Q: What does PBEsol give for GeSi2O6 (C2, monoclinic)?
A: The volume is 13.0 Å³/atom.

Q: What does MS2 give for hafnium carbide (P6_3/mmc, hexagonal)?
A: The volume is 13.0 Å³/atom.

Q: What does PET-MAD-S 1.6 (machine-learned potential) give for Ga3Al4PAs6 (Cm) (-2% biaxial strain in the (100) plane)?
A: The volume is 21.8 Å³/atom.

Task: estimate the PBEsol+U result for KLaTi2O6 (Amm2, orthorhombic) (-2% biaxial strain in the (001) plane).
Answer: volume 11.7 Å³/atom

Task: estimate the WC result for Ti3Cu (Pm-3n, cubic).
Answer: volume 15.0 Å³/atom
In experiments on Ti3Cu (P4/mmm), the volume is 15.53 Å³/atom (diffraction).

Task: estimate the SevenNet-l3i5 (machine-learned potential) result for KBe2BO3H2 (R32).
Answer: volume 12.3 Å³/atom

Q: What does PBEsol give for palladium diarsenide (C2/c, monoclinic)?
A: The volume is 19.4 Å³/atom.
In the lab, PdAs2 (Pa-3) shows a volume of 17.87 Å³/atom (diffraction).

Task: estimate the PBE result for CoNi2Cu2 (I4/mmm, tetragonal).
Answer: volume 11.3 Å³/atom

Task: estimate the MACE-MPA-0 (machine-learned potential) result for lead fluoride (Fm-3m, cubic).
Answer: volume 18.1 Å³/atom
Experiment gives it a volume of 17.46 Å³/atom (diffraction).

Q: What does GFN1-xTB (tight binding) give for ordered GaP0.2As0.8 (I-4, tetragonal) (+0.75% biaxial strain in the (001) plane)?
A: The volume is 23.9 Å³/atom.

Task: estimate the PBEsol result for ordered TlGeCl1.5Br1.5 (P-4m2, tetragonal) (at 1.5 GPa).
Answer: volume 27.8 Å³/atom

Q: What does PET-OMAD-S (machine-learned potential) give for TiNbN2 (P-6m2, hexagonal)?
A: The volume is 10.1 Å³/atom.